Computed values

PBE gives MoN (I4/mmm) a cell parameter a of 2.853 Å, a lattice parameter c of 11.89 Å, a density of 7.542 g/cm³, an average nearest-neighbor distance of 2.082 Å and a minimum nearest-neighbour distance of 2.082 Å. In experiments on MoN (hexagonal), the density is 9.18 g/cm³ (theoretical (full) density).
PBEsol predicts that selenium replacing tellurium (Se_Te) (3-fold site) in Al₂Bi₂Te₃ (R3̄m) (1 out of 12) has a cell parameter a of 4.058 Å, a lattice parameter c of 41.51 Å, an average distance from the dopant site to its 3 nearest neighbors of 2.543 Å and a change in average atomic volume of -1.083 %.
PBEsol predicts that C substituting for N (next to 1 Ge and 2 Si) in GeSi5N8 (I-4) (1 in 16) has a cell parameter a of 6.526 Å, a lattice parameter c of 6.571 Å, an average distance from the dopant site to its 3 nearest neighbors of 1.835 Å and a change in average atomic volume of 1.153 %.
r²SCAN predicts that chlorine replacing phosphorus (Cl_P) in MoP (P3m1) (1 out of 18) has a cell parameter a of 3.239 Å, a lattice parameter c of 3.188 Å, an average distance from the dopant site to its 6 nearest neighbors of 2.503 Å and a change in average atomic volume of 0.376 %.
PBEsol gives NiMn (P4/mmm) a cell parameter a of 2.478 Å and a lattice parameter c of 3.568 Å. When it is measured, a = 2.61, c = 3.49 Å (diffraction).
r²SCAN gives In2Ga3As4Sb (R3m) a cell parameter a of 4.202 Å and a lattice parameter c of 51.53 Å.
PBE gives K (Im-3m) (remark: doubtful) a cell parameter a of 5.278 Å. In the lab, it shows a = 5.32 Å (bcc, 293 K).
rVV10 predicts that Li substituting for Ge (site 1 of 2) in ScGe2SbTe5 (P3m1) (25% Li) has a cell parameter a of 4.247 Å, a lattice parameter c of 17.33 Å, an average distance from the dopant site to its 6 nearest neighbors of 3.004 Å and a change in average atomic volume of -1.482 %.